First-principles data

| Crystal | Space group | Case | Functional | Remark | Result | observed |
|---|---|---|---|---|---|---|
| SnO2 | P3221 | (0001) surface, 6.4 Å film | HSE06@PBE | - | ionization energy 9.33 eV | SnO2 (P42/mnm): ionisation energy = 7.9 eV |
| MgO6Zn5 | P31m, #157 | Cl substitutional on O (site 2 of 3), 1 of 18 replaced | RPBE | doubtful: it includes the strain energy of another functional's geometry | substitution energy 2.09 eV | - |
| AlN4Y3 | P-43m, #215 | - | r2SCAN | doubtful: it includes the strain energy of another functional's geometry | formation energy -1.55 eV per atom | - |
| (001) fcc elemental lithium surface | - | 8.6 Å thick film | PBEsol | - | mean distance to the nearest neighbour 3.048 Å; distance between the film's outermost nuclei 6.532 Å; shortest distance between two atoms 3.048 Å | - |
| Ni2Sc2Sn | P4/mbm, #127 | - | PET-OMat-S (machine-learned potential) | - | volume 17.1 Å³ per atom | volume = 17.00 Å³/atom (diffraction) |
| CdCuGeO4 | Pmc21, #26 | - | PBEsol | - | magnetic moment 0.14 μB per atom | - |
| MoO3 | - | sheet | HSE06@PBE | - | electron affinity 6.35 eV | - |
| GeO4Si | P21/c, #14 | - | HSE06@PBE | - | calculated smallest direct gap 4.572 eV | - |